DFT results

Crystal	Space group	System	Theory	Remark	Bulk modulus [GPa]	lab value
RuO2	Pa-3	-	DFT (PBE)	-	281	bulk modulus 399 GPa (cubic Pa-3)
spinel ZnCr2S4	Fd-3m	-	DFT (PBE)	-	87	bulk modulus 96 GPa (300 K, synchrotron powder XRD in a diamond anvil cell with helium)
orthorhombic OsB2	Pmmn	-	r²SCANh	-	333	bulk modulus 343 GPa (equation of state)
monazite LaPO4	-	-	r²SCAN, Reuss's bound at 300 K	-	107	bulk modulus 99 GPa (monazite)
Bi12GeO20	I23	-	DFT (LDA)	-	70	bulk modulus 63 GPa (powder, synchrotron X-ray diffraction under pressure)
NZP-type RbTi2(PO4)3	-	-	hybrid DFT (HSE06)	-	132	bulk modulus 104 GPa (R-3c, single crystal, high-pressure single-crystal XRD)
jamesonite Pb4FeSb6S14	-	-	r²SCAN0, Reuss's bound, as under hydrostatic pressure	-	26	-
C49 ZrSi2	-	-	SCAN	-	131	-
TbN	Fm-3m	-	r²SCAN0	-	178	bulk modulus 176 GPa (high-pressure X-ray powder diffraction to 43 GPa)
cubic BAs	F-43m	-	DFT (LDA)	-	147	bulk modulus 148 GPa (cubic)
wurtzite GaN	P63mc	-	hybrid DFT (HSE06)	-	199	bulk modulus 195 GPa (wurtzite)
alpha-NbO2	-	-	DFT (r2SCAN)	-	237	bulk modulus 236 GPa (distorted rutile (alpha), single crystal, ultrasonic measurements)
diaspore (AlO(OH))	Pnma	-	r²SCAN+rVV10	-	160	bulk modulus 145.3 GPa (ultrasonics by Haussühl)
antifluorite Be2C	-	-	vdW-DF2	-	194	-
calcite CaCO3	R-3c	-	revPBE+D3, Reuss's bound, as under hydrostatic pressure	-	71	bulk modulus 69 GPa (calcite, 298 K)
cubic perovskite CsPbCl3	-	r2SCAN+rVV10 optimized structure	AFQMC, under hydrostatic pressure	in a supercell of 5 atoms, carried to the infinite crystal by the RPA	25	bulk modulus 20.5 GPa (cubic perovskite, single crystal, 323 K, adiabatic, Hill average from single-crystal elastic constants, ultrasonic pulse)
WB4	P63/mmc	-	hybrid DFT (HSE06)	-	316	WB4 (hexagonal hP10, P63/mmc): bulk modulus 262.5 GPa (single crystal, 295 K, single-crystal X-ray diffraction under pressure to 54 GPa)
NaBrO3	P213	-	rev-vdW-DF2	-	31	bulk modulus 29.96 GPa (cubic, single crystal, 298 K, Hill average of single-crystal constants, adiabatic, ultrasonic pulse)
CsMnBr3	P63/mmc	-	MS2	-	14	-
cadmoselite (CdSe)	-	-	revTPSS	-	48	bulk modulus 53 GPa
NaCl	-	-	r²SCAN0	-	28	bulk modulus 24 GPa (300 K)
half-Heusler HfCoSb	F-43m	-	PBE+D3	-	152	-
ilmenite FeTiO3	R-3	-	DFT (r2SCAN)	-	200	bulk modulus 181 GPa (powder, synchrotron X-ray diffraction in a multi-anvil press)
1T-VSe2	-	-	vdW-DF2	-	31	bulk modulus 46.5 GPa (1T trigonal, 300 K, high-pressure powder x-ray diffraction)